Computed values

r²SCAN gives KGaSe2 in I-42d, no. 122 (biaxially strained by +0.8% in the (001) plane) a lattice parameter a of 7.334 Å, a length of lattice vector c of 8.612 Å, a crystal density of 3.825 g/cm3, an average nearest-neighbor distance of 2.638 Å, a shortest Ga nearest-neighbour distance of 2.421 Å and a maximum first-shell bond length around gallium of 2.421 Å. RPBE gives Sn2Cd2SeTe3 in Pmm2, no. 25 (uniaxial strain ε = +2.4% along [001]) a density of states within about 0.2 eV of the Fermi energy of 0.205 states/eV per atom. PBE gives CsSrBr3 in P1, no. 1 a calculated band gap of 4.17 eV. PBE predicts that HfZr2Al in Fm-3m, no. 225 has a density of states within about 0.2 eV of the Fermi energy of 1.403 states/eV per atom and an average Fermi velocity of 2.507 10⁵ m/s. PBE+D3(BJ) gives PbSiPAs in R3m, no. 160 a V/N of 27.3 Å³ per atom. GW (G0W0 from PBE) predicts that ZnSiO3 in R32 (+3.6% uniaxial strain along [0001]) has a calculated minimum direct energy gap of 5.212 eV. CHGNet 0.3.0 (machine-learned potential) predicts that InGa2As3 in I-4m2, no. 119 has a lowest optical phonon frequency at Γ (imaginary shown as negative) of 40.17 cm-1. LDA gives Ge2SbInS5 in P3m1, no. 156 (fixed Ge2SbGaS5 cell) a calculated band gap of 0.46 eV. vdW-DF-cx gives Pb2SbNbTe6 in P-3m1 a density of states within about 0.2 eV of the Fermi energy of 0.622 states/eV per atom. SevenNet-0 (machine-learned potential) predicts that CrMoN2 in Pmm2, no. 25 has a K_0 of 342 GPa. PBEsol gives NaAs in P2_12_12_1, no. 19 (at p = 4 GPa) a CBM effective mass of 0.25 m0. LDA predicts that HgCd2S2Se in P3m1, no. 156 has a V/N of 25.4 Å³ per atom. r²SCAN gives In4N3Cl3 in Cm (+1% biaxial strain in the (001) plane) a calculated minimum direct energy gap of 0.591 eV. GW (G0W0 from PBE) gives MgBrI in P3m1 (+1.6% uniaxial strain along [11-20], other dimensions held) a calculated minimum direct energy gap of 4.837 eV. PBE gives MgZnO2 in Cm, no. 8 (uniaxial strain ε = +2.4% along [010]) a calculated minimum direct energy gap of 1.800 eV. When MgZnO2 (alloy, P63mc) is measured, the band gap is 4.5 eV (film). PBE gives B2 RuAl in Pm-3m, no. 221 (uniaxial strain ε = -2.4% along [001]) a lowest optical phonon frequency at Γ (imaginary shown as negative) of 309.6 cm-1. SevenNet-0 (machine-learned potential) predicts that B2 PdMn in Pm-3m, no. 221 (biaxially strained by +3% in the (110) plane) has an E_strained − E_unstrained of 16.57 meV atom⁻¹ and a mean in-plane stress σ_∥ (positive = tensile) of 5.467 GPa. PBEsol gives LaBiTi2O6 in P4/mmm, no. 123 (at p = 12 GPa) a V/N of 11.4 Å³ per atom. r²SCAN gives Ru4Ge3Si in R3, no. 146 a calculated minimum direct energy gap of 0.308 eV. r²SCAN gives PtCo3Si4 in Amm2, no. 38 (remark: doubtful: it includes the strain energy of another functional's geometry) a formation energy from the elements of -0.36 eV atom⁻¹. LDA gives NbAg2 in P6_422, no. 181 (at p = 4.5 GPa) a density of states within about 0.2 eV of the Fermi energy of 0.770 states/eV per atom. PBEsol gives PdSeS in P2_1/c, no. 14 (+2.25% [010]/[100] shear strain) an E_strained − E_unstrained of 0.157 meV atom⁻¹ and a τ of 0.111 GPa. LDA gives Ga8Se7S in Pm, no. 6 a hole eff. mass (directional harmonic avg.) of 0.214 m0. PET-OMat-S (machine-learned potential) gives full-Heusler LiIrGa2 a V/N of 14.2 Å³ per atom. Experimentally, it has a volume of 13.53 Å³/atom (diffraction). MACE-MPA-0 (machine-learned potential) gives Cs2CuInBr6 in I4/mmm, no. 139 a formation energy from the elements of -1.28 eV atom⁻¹. PBEsol predicts that erniggliite (Tl2As2SnS6) has a lattice parameter a of 6.652 Å, a length of lattice vector c of 7.143 Å, a crystal density of 5.276 g/cm3 and an average nearest-neighbor distance of 2.453 Å. Experimentally, it has a = 6.706 Å (single crystal, 293 K, single-crystal X-ray diffraction) and a density of 5.24 g/cm³ (erniggliite, X-ray density). r²SCAN gives V6SbN2 in P312, no. 149 (remark: doubtful: it includes the strain energy of another functional's geometry) a formation energy from the elements of -0.31 eV atom⁻¹. WC gives B2 CoAl in Pm-3m a density of states within about 0.2 eV of the Fermi energy of 0.403 states/eV per atom. PBE gives HfSi3C2Ge2 in P3m1, no. 156 a density of states within about 0.2 eV of the Fermi energy of 0.276 states/eV per atom. bond-order (force field) gives Cd5SeTe4 in R3m, no. 160 (biaxially strained by +1.6% in the (0001) plane) an E_strained − E_unstrained of 3.824 meV atom⁻¹ and a mean in-plane stress σ_∥ (positive = tensile) of 1.155 GPa. LDA gives Mo3InSe3 in P63/m a formation energy from the elements of -0.44 eV atom⁻¹. revPBE gives A-type Y2O3 (biaxially strained by +0.5% in the (0001) plane) a V/N of 14.1 Å³ per atom. Experimentally, unstrained Y2O3 (Ia-3) has a volume of 14.87 Å³/atom (diffraction).